| compound | symmetry | case | functional | remark | result | expt. |
|---|---|---|---|---|---|---|
| CdF₆Si | R-3 | - | AM05 | - | electron effective mass 0.57 m_e | - |
| Cs₂NbO₆Ta | R3m | - | PET-OMAD-S (machine-learned potential) | doubtful: the cell is unstable against strain in DFT | elastic constant C11 174.2 GPa; elastic constant C12 56.25 GPa; elastic constant C13 13.12 GPa; elastic constant C33 190.5 GPa; elastic constant C44 10.22 GPa | - |
| AsCuNa₂ | Cmcm | - | DFT-LDA | - | lowest optical phonon at the zone centre (negative if imaginary) 94.83 cm⁻¹ | - |
| WTa2Mo3 | Cmm2 | - | SevenNet-l3i5 (machine-learned potential) | - | shear modulus (Hill average) 41.78 GPa; Young's modulus (Hill average) 118.6 GPa; Poisson's ratio (Hill average) 0.419; longitudinal speed of sound in a polycrystal 4.648 km/s; transverse speed of sound in a polycrystal 1.736 km/s; elastic Debye temperature 229.8 K | - |
| CdGaSbSe | R3m | - | r2SCAN meta-GGA | - | formation energy -0.49 eV/atom | - |
| As₃CdMgSbSn₂ | Cm | - | r2SCAN meta-GGA | - | density of states within about 0.2 eV of the Fermi level 0.046 states/eV per atom | - |
| BrCa₂I₅K₂ | Amm2 | - | DFT (PBEsol) | - | bulk modulus 17 GPa | - |
| Al₂CaCu₄ | I4/mmm | - | r2SCAN meta-GGA | - | resistivity from phonons at 300 K (in the basal plane) 8.482 μΩ cm; resistivity from phonons at 300 K (along c) 12.28 μΩ cm; electron-phonon coupling constant λ 0.273; electrons' mean free path at 300 K 13.77 nm | - |
| HgMg₂Se₅Zn₂ | R3m | in the Mg₂HgZn₂S₅ lattice | DFT (PBEsol) | - | calculated band gap 0.91 eV | - |
| YAgSn2S4 | P2/m | -1% uniaxial strain along [001] | DFT-LDA | - | volume 21.6 Å³/atom | - |
| CCr | Cmcm | - | r2SCAN meta-GGA | - | volume 8.0 Å³/atom | - |
| Ir2Rh2Cu | Cm | at 5 GPa | r2SCAN+SOC | - | density of states within about 0.2 eV of the Fermi level 0.943 states/eV per atom | - |
| MgOSc₂ | R-3m | - | r2SCAN meta-GGA | - | lattice constant a 3.229 Å; lattice constant c 22.91 Å; density 3.135 g/cm³; mean distance to the nearest neighbour 2.468 Å | - |
| O₆PbRe₂ | P-31m | - | HSE06 hybrid DFT | - | largest spin moment on one atom 1.247 μB | - |
| CoGeMn₂ | F-43m | +0.75% uniaxial deformation along [001] | r2SCAN meta-GGA | - | lowest optical phonon at the zone centre (negative if imaginary) 154.1 cm⁻¹ | - |
| ordered Hf₀.₅Ti₀.₅Ru | Fm-3m | ε_biax = -1.2% in the (001) plane | rSCAN | - | calculated band gap 0.00 eV | - |
| Cs₂F₅Mo | P4/mmm | ε_biax = +1.5% in the (001) plane | DFT (PBEsol) | not the ground state | lowest optical phonon at the zone centre (negative if imaginary) 36.68 cm⁻¹ | - |
| YTeBr | Pmmn | +1% biaxial strain in the (001) plane | PET-MAD-S 1.6+D3(BJ) (machine-learned potential) | - | lowest optical phonon at the zone centre (negative if imaginary) 45.45 cm⁻¹ | - |
| Ni₂RuSi₃ | P4/mmm | - | MACE-MPA-0 (machine-learned potential) | - | lowest optical phonon at the zone centre (negative if imaginary) 83.45 cm⁻¹ | - |
| N₂TiZn | P3m1 | - | r2SCAN+D3(BJ)-ATM | - | static dielectric constant 165.6 | - |
| GeO₄V | I-4 | - | HISS | - | elastic constant C44 10.31 GPa; largest spin moment on one atom 0.799 μB; Poisson's ratio (Hill average) 0.221; longitudinal speed of sound in a polycrystal 3.735 km/s; transverse speed of sound in a polycrystal 2.236 km/s; elastic Debye temperature 278.2 K | - |
| O₂SrZn | P3₁21 | - | DFT (PBEsol) | - | volume 15.0 Å³/atom | O2SrZn (Pnma): volume = 13.90 Å³/atom (diffraction) |
| CrVCoSi | F-43m | - | RPA@PBEsol | doubtful: it includes the strain energy of another functional's geometry | formation energy -0.31 eV/atom | - |
| ordered Na₀.₂₅K₀.₇₅Br | Cmmm | - | r2SCAN meta-GGA | - | static dielectric constant 5.8 | - |